First-principles data

We ran DFT-r2SCAN on Al5Ag12La2 (R-3m) and found that its energy width ΔE of the hyperbolic window is 0.00 eV and its average imaginary part of the interband relative permittivity (800–2500 nm) is 51.
We ran DFT-r2SCAN on the Mössbauer hyperfine parameters of 119Sn in SnPd6V (P4/mmm) and found that its δIS (Sn, rel. to CaSnO3 or SnO2) is 1.71 mm/s, its ΔEQ(Sn) is -0.09 mm/s, its Vzz(Sn) is 1.04 ×10²¹ V/m² and its EFG asymmetry (Sn) is 0.00.
We ran DFT-r2SCAN on ScGa(BO3)2 (R-3) and found that its Sc 3d orbital occupancy per atom is 1.1, its mean energy of the filled scandium 3d states measured from the valence band edge is -2.97 eV, its Ga 4s orbital occupancy per atom is 0.5, its mean energy of the filled gallium 4s states measured from the valence band edge is -6.37 eV, its Ga 4p orbital occupancy per atom is 0.8 and its mean energy of the filled gallium 4p states measured from the valence band edge is -4.35 eV.
We ran DFT-r2SCAN on Al5Pd2Ca (Immm) and found that its imaginary part of the interband dielectric function at 3 eV is 13 and its imaginary part of the interband dielectric function at 5 eV is 5.0.
We ran DFT-r2SCAN on Zn3La2Ba (P4/mmm) and found that its plasma frequency ωp is 3.60 eV, its root-mean-square Fermi velocity is 4.64 ×10⁵ m/s, its ρλ is 19.5 ×10⁻¹⁶ Ω m², its ωp,min is 3.33 eV, its maximum Drude plasma frequency is 3.72 eV and its ρλ along the most favorable axis is 17.4 ×10⁻¹⁶ Ω m².
When Pt2CoCr (I4/mmm) is calculated with DFT-r2SCAN, the size of the spin moment per chromium atom with spin-orbit interaction included is 2.95 Bohr magnetons and the size of the spin moment per cobalt atom with spin-orbit interaction included is 2.06 Bohr magnetons.
Experimentally, CaC2 (CaC2-I, tetragonal, I4/mmm) has a bulk modulus of 62 GPa (powder, in situ high-pressure XRD). We ran DFT-r2SCAN on CaC2 (Immm) and found that its incompressibility is 62 GPa.
When CdCe2Cs2S6 (C2/m) is calculated with r2SCAN+rVV10, the closest Ce–S contact distance is 2.72 Å, the closest Cd–S contact distance is 2.74 Å and the closest Cs–S contact distance is 3.47 Å.
We ran DFT-r2SCAN on FrIO3 (R3m) and found that its closest I–O contact distance is 1.81 Å and its closest Fr–O contact distance is 3.29 Å.
When AgNi3Y4 (Pmm2) is calculated with DFT-r2SCAN, the incompressibility is 78 GPa.
We ran DFT-r2SCAN on Ga7Ni2Y3 (Cmmm) and found that its imaginary part of the interband dielectric function at 3 eV is 13 and its imaginary part of the interband dielectric function at 5 eV is 8.9.
We ran DFT-r2SCAN on Zn8Au3Cu (Fmmm) and found that its imaginary part of the interband dielectric function at 3 eV is 8.0 and its imaginary part of the interband dielectric function at 5 eV is 4.1.